Simulation summary

Calculations on manganese nickel nitride (Mn3NiN) (P-4m2) with GGA-PBE yield a V/N of 11.2 Å³/atom. Experimentally, Mn3NiN (Pm-3m) has a volume of 11.74 Å³/atom (diffraction).
With GGA-PBE, we obtain for cadmium(II) selenide (CdSe) (P63/mmc) a V/N of 23.9 Å³/atom. In the lab, CdSe (P63mc) shows a volume of 28.05 Å³/atom (diffraction).
With PET-MAD-S 1.6 (machine-learned potential), we obtain for Zn2SnGeO6 (C2/m) (-2% strain applied along the [001] axis) a V/N of 11.2 Å³/atom.
With PET-OMat-S (machine-learned potential), we obtain for SiGe (P-3m1) (biaxially strained by -2.4% in the (0001) plane) a V/N of 21.1 Å³/atom.
With GGA-PBE, we obtain for V2CO (R-3m) a V/N of 9.4 Å³/atom.
Calculations on ScAlN2 (R-3m) (+2% strain applied along the [11-20] axis) with rSCAN yield a V/N of 9.9 Å³/atom.
Calculations on SrCaTi2O6 (P4/mmm) with GGA-PBE yield a V/N of 12.0 Å³/atom.
With PET-OMAD-S+D3(BJ) (machine-learned potential), we obtain for 1T-hafnium(IV) selenide (biaxially strained by -1.6% in the (0001) plane) a V/N of 22.0 Å³/atom.
Calculations on Na2YBiSb (P4/nmm) with PET-OMat-S (machine-learned potential) yield a V/N of 29.9 Å³/atom.
Calculations on Mo7W (Im-3m) with EAM (force field) yield a V/N of 15.7 Å³/atom.
With r²SCAN, we obtain for MgCdSnGeO6 (R3) (+3% biaxial strain in the (0001) plane) a V/N of 11.4 Å³/atom.
With BLYP, we obtain for Ga4SbAs3 (P-43m) a V/N of 27.0 Å³/atom.
With r²SCAN, we obtain for ilmenite-type potassium metaantimonate a V/N of 15.4 Å³/atom. As measured, it has a volume of 15.11 Å³/atom (diffraction).
Calculations on SrMgOS (R3m) (at a pressure of 16 GPa) with PET-MAD-S 1.6 (machine-learned potential) yield a V/N of 15.1 Å³/atom.
Calculations on platinum disulphide (PtS2) (P-3m1) with MACE-MPA-0+D3(BJ) (machine-learned potential) (remark: doubtful: it relaxed to a cell whose proportions differ from the given one's by over 8%) yield a V/N of 18.3 Å³/atom. When it is measured, the volume is 18.26 Å³/atom (diffraction).
With DFT-LDA, we obtain for Ge3Sn (P-4m2) (-2.4% strain applied along the [110] axis) a V/N of 24.3 Å³/atom.
With GGA-PBEsol, we obtain for HfZr3N4 (P-6m2) (biaxially strained by -1.5% in the (0001) plane) a V/N of 11.4 Å³/atom.
With GGA-PBE, we obtain for CdMnO2 (C2/m) a V/N of 12.3 Å³/atom.
With GGA-PBE, we obtain for hexagonal close-packed elemental ruthenium (at a pressure of 16 GPa) a V/N of 13.1 Å³/atom. As measured, Ru (P63/mmc) at ambient pressure has a volume of 13.57 Å³/atom (diffraction).
Calculations on NbWSe4 (P-6m2) (-1.5% strain applied along the [1-100] axis) with r²SCAN+rVV10 yield a V/N of 21.3 Å³/atom.
With MS2, we obtain for Pd2GeSi (P4mm) a V/N of 14.7 Å³/atom.
With GGA-PBE, we obtain for Ba2Mg17Co4 (I-42m) a V/N of 21.6 Å³/atom.
Calculations on AlB5N6 (R32) (+0.8% strain applied along the [11-20] axis) with GFN1-xTB (tight binding) yield a V/N of 10.3 Å³/atom.
With GGA-PBEsol, we obtain for bismuth orthoniobate (BiNbO4) (Cmmm) (at a pressure of 12 GPa) a V/N of 13.1 Å³/atom. In experiments on BiNbO4 (P-1) at ambient pressure, the volume is 13.55 Å³/atom (diffraction).
Calculations on VSi (Cmmm) with MACE-MPA-0 (machine-learned potential) yield a V/N of 13.0 Å³/atom.
Calculations on In4P2AsSb (Pmm2) with GGA-PBE yield a V/N of 29.6 Å³/atom.
With SevenNet-0 (machine-learned potential), we obtain for Pt2Ni2SiGe3 (Pm) (biaxially strained by -1.5% in the (010) plane) a V/N of 14.8 Å³/atom.
Calculations on W3Hf2Si10 (C2/m) with GGA-PBE yield a V/N of 14.6 Å³/atom.
Calculations on InGaAlP3 (Cm) (+1% strain applied along the [010] axis) with GFN1-xTB (tight binding) yield a V/N of 23.2 Å³/atom.
With rVV10, we obtain for tin(II) oxide (SnO) (Pmn21) (biaxially strained by -1.2% in the (010) plane) a V/N of 19.4 Å³/atom. Measurements on unstrained SnO (P4/nmm) find a volume of 17.46 Å³/atom (diffraction).
Calculations on La2Y3LuO9 (Cm) with GGA-PBE yield a V/N of 14.8 Å³/atom.
With PET-OMat-S (machine-learned potential), we obtain for PtNi2Cu4 (R3m) (+1% strain applied along the [0001] axis) a V/N of 12.3 Å³/atom.